{"formula": "Cd₄S₃Te", "sg": "No. 38", "case": "under biaxial strain of +2% in the (010) plane", "xc": "DFT-PBE", "a-axis lattice constant [angstrom]": 4.405, "lattice constant b [angstrom]": 8.495, "lattice constant c [angstrom]": 12.44, "mass per unit volume [g/cm^3]": 4.805, "mean nearest-neighbour distance [angstrom]": 2.621, "minimum first-shell distance around S [angstrom]": 2.565}
{"formula": "NbWO₅ (niobium tungsten oxide)", "sg": "No. 107", "case": "under an applied pressure of 6 GPa", "xc": "DFT-r2SCAN", "electronic density of states near the Fermi level (within about 0.2 eV) [states/eV per atom]": 0.259}
{"formula": "Al₃As₂Sb", "sg": "No. 119", "case": "under biaxial strain of +2% in the (001) plane", "xc": "DFT-PBE", "cell volume per atom [Å^3/atom]": 26}
{"formula": "LaCuOSe", "sg": "P4/nmm", "case": "-1% biaxial strain in the (110) plane", "xc": "DFT-PBEsol", "direction-averaged hole mass m_h (harmonic mean) [m_0]": 0.569, "strain energy E_s [meV per atom]": 1.674, "average in-plane stress (tensile positive) [GPa]": -1.457, "measured": "LaCuOSe (P4/nmm): hole mass 1.6 m_e (1.7e+21 carriers per cm³, 298 K, Mg-doped, degenerate p-type, epitaxial film, free-carrier absorption)"}
{"formula": "half-Heusler MgCuBi", "xc": "PET-OMat-S (machine-learned potential)", "cell volume per atom [Å^3/atom]": 22}
{"formula": "LaBN₂", "sg": "No. 2", "case": "under biaxial strain of +3% in the (010) plane", "xc": "DFT-PBEsol", "CBM effective mass [m_0]": 1.27}
{"formula": "monoclinic BaBiO₃", "sg": "No. 12", "xc": "BLYP", "remark": "doubtful: the gap is so narrow that the bands may be crossed or inverted", "theoretical lowest direct bandgap [eV]": 1.020}
{"formula": "weberite-type Y₃TaO₇", "sg": "No. 20", "xc": "r2SCAN0", "theoretical lowest direct bandgap [eV]": 6.432}
{"formula": "RbZn₄As₃ (rubidium zinc arsenide)", "sg": "No. 123", "case": "under biaxial strain of -0.75% in the (001) plane", "xc": "PBE0", "theoretical lowest direct bandgap [eV]": 1.337, "measured": "unstrained RbZn4As3 (P4/mmm): band gap 0.58 eV (polycrystal, Arrhenius fit of intrinsic resistivity above 595 K)"}
{"formula": "InY₃Al₂N₆ (indium yttrium aluminum nitride)", "sg": "No. 156", "xc": "SevenNet-0 (machine-learned potential)", "lowest optical phonon frequency at Γ (imaginary shown as negative) [cm^-1]": 47.45}
{"formula": "wurtzite InN", "sg": "P63mc", "xc": "r2SCAN+rVV10", "cell volume per atom [Å^3/atom]": 16, "measured": "volume 15.39 Å³/atom (diffraction)"}
{"formula": "B₂NAs", "sg": "No. 187", "xc": "rev-vdW-DF2", "remark": "doubtful", "formation energy from the elements [eV atom⁻¹]": 0.6}
{"formula": "cubic VO", "case": "(110) biaxial strain, ε_∥ = +3%, ε_⊥ = 0", "xc": "AM05", "electronic density of states near the Fermi level (within about 0.4 eV) [states/eV per atom]": 0.787, "maximum local spin moment [μ_B]": 1.826}
{"formula": "MnPO3", "sg": "C2/m", "xc": "rev-vdW-DF2", "formation energy from the elements [eV atom⁻¹]": -1.7}
{"formula": "CaMgNH", "sg": "No. 74", "xc": "DFT-PBEsol", "remark": "doubtful: it includes the strain energy of another functional's geometry", "total energy with respect to the I4̄m2-ordered phase [meV per atom]": -76.11}
{"formula": "VS₂ (vanadium sulfide)", "sg": "No. 205", "xc": "DFT (LDA)", "magnetization M [Bohr magnetons per atom]": 1.0}